{"compound": "Ta2WCN2", "space_group": "Amm2", "system": "biaxially strained by +2.4% in the (100) plane, cell otherwise fixed", "method": "DFT-PBEsol", "⟨d_NN⟩ [Å]": 2.230, "shortest N–X distance (X in the first shell) [Å]": 2.237, "distance from nitrogen to the furthest atom in its first coordination sphere [Å]": 2.250}
{"compound": "Hf2GeSiO8", "space_group": "Pm", "method": "DFT-PBE", "orientationally averaged effective hole mass (harmonic average) [m_0]": 1.806}
{"compound": "Cd3F2Br2Cl2", "space_group": "Fmmm", "system": "-1% uniaxial strain along [010]", "method": "revPBE+D3", "strain energy [meV/atom]": 0.373, "σ_uniaxial (tensile > 0) [GPa]": -0.407}
{"compound": "KLiSnN2", "space_group": "P-4m2", "system": "under biaxial strain of +1% in the (100) plane", "method": "AM05", "remark": "doubtful", "orientationally averaged effective hole mass (harmonic average) [m_0]": 1.882}
{"compound": "MgY2Te4", "space_group": "P-6m2", "system": "under biaxial strain of +1% in the (0001) plane", "method": "DFT-PBE", "conduction-band effective mass [m_0]": 1.07}
{"compound": "ordered Sn0.5Si0.5O2", "space_group": "Cmmm", "system": "under biaxial strain of +0.75% in the (010) plane", "method": "GW (G0W0 from LDA)", "computed smallest valence-to-conduction band gap at the same k-point [eV]": 4.032}
{"compound": "ordered In0.5Ga0.5S", "system": "2D slab, biaxial in-plane strain ε = +2%", "method": "DFT (LDA)", "conduction-band effective mass [m_0]": 0.20}
{"compound": "WSeTe", "system": "2D slab, biaxial in-plane strain ε = -2.4%", "method": "Stillinger-Weber (force field)", "strain energy [meV/atom]": 15.81, "mean in-plane 2D stress (positive = tensile) [N/m]": -3.285}
{"compound": "ordered In0.375Al0.625Sb", "space_group": "Cm", "method": "optB88-vdW", "orientationally averaged effective hole mass (harmonic average) [m_0]": 0.109}
{"compound": "ZrV2SSe5", "space_group": "P3m1", "method": "PBE+D3(BJ)", "volume [Å³/atom]": 20.2}
{"compound": "Cu2CoSn", "space_group": "Fm-3m", "system": "at 4 GPa", "method": "MACE-MPA-0 (machine-learned potential)", "volume [Å³/atom]": 13.5}
{"compound": "Ga5AlP6", "space_group": "Pm", "method": "RPBE", "orientationally averaged effective hole mass (harmonic average) [m_0]": 0.245}
{"compound": "MgSn2ZnO4", "space_group": "P4/nmm", "method": "optB86b-vdW", "remark": "doubtful: it includes the strain energy of another functional's geometry", "heat of formation [eV/atom]": -1.69}
{"compound": "KLaHf2O6", "space_group": "Fm-3m", "method": "DFT-PBE", "lattice parameter a [Å]": 8.281, "ρ [g/cm3]": 7.380, "⟨d_NN⟩ [Å]": 2.242}
{"compound": "SbO", "space_group": "Pm-3m", "method": "AM05", "B_0 [GPa]": 111}
{"compound": "FeCoNi2B2", "space_group": "Fmm2", "system": "shear strain of +0.75% between the [100] and [010] directions", "method": "SevenNet-l3i5 (machine-learned potential)", "strain energy [meV/atom]": 0.147, "τ_shear [GPa]": 0.724}
{"compound": "ordered Ga0.2Al0.8N", "space_group": "R3m", "method": "DFT-PBEsol", "volume [Å³/atom]": 10.7}
{"compound": "KCuH2Te2", "space_group": "Pm", "method": "DFT-PBE", "heat of formation [eV/atom]": -0.17}
{"compound": "AuHO2", "system": "2D slab, uniaxially strained by +0.75% along a shortest lattice vector", "method": "DFT-PBE", "remark": "doubtful", "lattice parameter a [Å]": 3.104}
{"compound": "NbWS4", "space_group": "P-6m2", "system": "under biaxial strain of +4.5% in the (0001) plane", "method": "r²SCAN+D3(BJ)-ATM", "remark": "without LO-TO splitting", "maximum zone-center phonon frequency (no LO-TO splitting) [cm^-1]": 413}
{"compound": "Fe2CoNi", "space_group": "P4/mmm", "system": "biaxially strained by +1% in the (001) plane, cell otherwise fixed", "method": "DFT (LDA)", "⟨d_NN⟩ [Å]": 2.418, "shortest Co–X distance (X in the first shell) [Å]": 2.412, "distance from cobalt to the furthest atom in its first coordination sphere [Å]": 2.438}
{"compound": "ordered Mg0.25Zn0.75S", "space_group": "Pm-3m", "method": "DFT (LDA)", "remark": "doubtful", "DOS within ~0.2 eV of E_F [states/eV per atom]": 0.114}
{"compound": "MnNbAs2", "space_group": "P-3m1", "system": "on the lattice of MnNbSb2", "method": "DFT-PBE", "DOS within ~0.2 eV of E_F [states/eV per atom]": 0.439, "average v_F [10⁵ m/s]": 3.229, "spin polarisation near the Fermi level [%]": -11.04, "maximum site-projected spin moment [μ_B]": 3.834}
{"compound": "V2GeO4F2", "space_group": "Pnma", "system": "-2% biaxial strain in the (100) plane", "method": "DFT-PBEsol", "magnetic moment [μ_B/atom]": 0.44}
{"compound": "ordered Sc0.625Al0.375N", "space_group": "P-6m2", "system": "P-6m2 configuration, 25% heteroatomic pairs", "method": "DFT (LDA)", "remark": "doubtful: it includes the strain energy of another functional's geometry", "heat of formation [eV/atom]": -1.89}
{"compound": "ordered W0.5Mo0.5O3", "space_group": "P21/m", "system": "uniaxial strain ε = +1.5% along [001]", "method": "DFT-PBE", "lattice parameter a [Å]": 6.682, "b [Å]": 5.310, "c [Å]": 6.805, "ρ [g/cm3]": 5.351, "⟨d_NN⟩ [Å]": 1.822, "shortest O–X distance (X in the first shell) [Å]": 1.723}
{"compound": "ordered Ge1.5Si1.5N4", "space_group": "Pm", "system": "under biaxial strain of -1% in the (100) plane", "method": "HSE06@PBE", "computed energy band gap [eV]": 4.95}
{"compound": "Na2SnPbI6", "space_group": "P4/mmm", "method": "DFT-PBE", "orientationally averaged effective hole mass (harmonic average) [m_0]": 0.058}
{"compound": "CdCuAl4O8", "space_group": "F-43m", "system": "under biaxial strain of +1% in the (001) plane", "method": "DFT-PBE", "magnetic moment [μ_B/atom]": 0.07}
{"compound": "Li4PbSe2I2", "space_group": "P4/mmm", "system": "uniaxial strain ε = +2.4% along [100]", "method": "PET-MAD-S 1.6 (machine-learned potential)", "volume [Å³/atom]": 28.0}
{"compound": "TiCo", "space_group": "Pm-3m", "system": "at 8 GPa", "method": "DFT-PBEsol", "lattice parameter a [Å]": 2.897, "ρ [g/cm3]": 7.294, "⟨d_NN⟩ [Å]": 2.509, "shortest Ti–X distance (X in the first shell) [Å]": 2.509, "distance from titanium to the furthest atom in its first coordination sphere [Å]": 2.509, "volumetric change [%]": -3.892, "measured": "TiCo (Pm-3m) at ambient pressure: a = 2.986 Å (powder, X-ray diffraction)"}
{"compound": "Pt2HgS3", "space_group": "P-3m1", "method": "DFT-PBEsol", "volume [Å³/atom]": 18.7}